crystal; symmetry; system; functional; remark; result; lab value
SnMo2TiS8; C2/m, No. 12; biaxially strained by +1.6% in the (001) plane; r²SCAN; -; "a 11.98 Å; unit-cell edge length b 6.752 Å; lattice constant c 7.394 Å; ρ_calc 4.039 g/cm3; mean nearest-neighbour distance 2.438 Å; minimum first-shell coordination distance d_min of S 2.412 Å"; -
YNaF4; R-3m, No. 166; uniaxial strain ∥ [0001]: +1%; PBEsol; -; computed Eg^dir 6.657 eV; -
orthorhombic perovskite ZnGeO3; -; -; HSE06@PBE; -; computed Eg^dir 3.842 eV; -
InNbO4; P-4m2; at 2 GPa; r²SCAN; -; me* 0.74 m_e; -
Sn2S3Se; P-3m1, No. 164; -; r²SCAN+D3(BJ); -; ΔEf -0.23 eV atom⁻¹; -
CdSn5O6; P4mm; -; LDA; doubtful: the gap is so narrow that the bands may be inverted; me* 1.23 m_e; -
CdMgCl4; -; sheet; PBEsol; -; "mean nearest-neighbour distance 2.529 Å; thickness between the outermost atoms 2.853 Å; a 3.707 Å; unit-cell edge length b 6.455 Å; average of the 3 shortest interatomic distances from the Cl site 2.567 Å"; -
Ga2CO; P3m1, No. 156; P = 5 GPa; PBE; -; "a 3.304 Å; lattice constant c 5.232 Å; ρ_calc 5.621 g/cm3; mean nearest-neighbour distance 1.970 Å; minimum first-shell coordination distance d_min of Ga 1.938 Å; longest Ga bond length in the first coordination shell 2.114 Å"; -
Pb2Hg3K2S8; C2, No. 5; -; rev-vdW-DF2; -; hole conductivity effective mass (directional harmonic mean) 0.928 m_e; -
NbZrN2; P4/mmm, No. 123; biaxially strained by -3% in the (001) plane; PBEsol; -; εzz (z normal to the (001) plane) 1.210 %; -
Hg3S2Te; I-4m2; -; PBE; -; volume 30.0 Å^3/atom; -
WHfN2; P-3m1, No. 164; -; MACE-MPA-0 (machine-learned potential); -; "Voigt–Reuss–Hill shear modulus 108.7 GPa; Young's modulus (Voigt–Reuss–Hill average) 285.3 GPa; stiffness matrix element C11 355.9 GPa; stiffness matrix element C12 155.9 GPa; stiffness matrix element C13 206.7 GPa; stiffness matrix element C33 475.7 GPa"; -
Pd3P2S8; P-3m1, No. 164; biaxially strained by -1.5% in the (0001) plane; PBE+D3(BJ); -; computed Eg^dir 1.536 eV; -
Al5CuSe8; F-43m, No. 216; -; SevenNet-l3i5 (machine-learned potential); -; lowest optical phonon frequency at Γ (imaginary shown as negative) 78.52 1/cm; -
Al4GaYN6; Cm, No. 8; +1% (001) biaxial strain, out-of-plane dimension fixed; PBE0@PBE; -; computed E_gap 4.52 eV; -
IrWO6; P4/mmm, No. 123; biaxially strained by +0.5% in the (100) plane; PBE; -; volume 13.7 Å^3/atom; -
ZnLiC12; P6/mmm, No. 191; biaxially strained by +1.6% in the (11-20) plane; PBE; -; εzz (z normal to the (11-20) plane) -0.251 %; -
ZrHf3CN3; Pmm2, No. 25; -; PBEsol; -; longest Zr bond length in the first coordination shell 2.310 Å; -
Hf4Zr3Sn; Pmm2; -; MACE-MPA-0 (machine-learned potential); -; ΔEf -0.10 eV atom⁻¹; -
Au; I4/mmm, No. 139; -; LDA; -; volume 16.8 Å^3/atom; Au (Fm-3m): volume = 16.88 Å³/atom (293 K, diffraction)
Ge3Si3N8; Pm, No. 6; uniaxial strain ∥ [001]: +1%; LDA; -; computed Eg^dir 3.242 eV; -
w-BN; P63mc; at 8 GPa; GFN1-xTB (tight binding); -; volume 5.8 Å^3/atom; BN (F-43m) at ambient pressure: volume = 5.91 Å³/atom (diffraction)
wurtzite CuCl; -; biaxially strained by -1% in the (0001) plane; PBE; -; lowest optical phonon frequency at Γ (imaginary shown as negative) 35.90 1/cm; -
AlCr3B4; Pmmm, No. 47; uniaxial strain ∥ [010]: -1.5%; PBEsol; -; "a 2.912 Å; unit-cell edge length b 2.875 Å; lattice constant c 8.068 Å; ρ_calc 5.562 g/cm3; mean nearest-neighbour distance 1.943 Å; minimum first-shell coordination distance d_min of B 1.718 Å"; AlCr3B4 (Pmmm): a = 2.96, b = 2.98, c = 8.01 Å (diffraction, on the paper's own axes)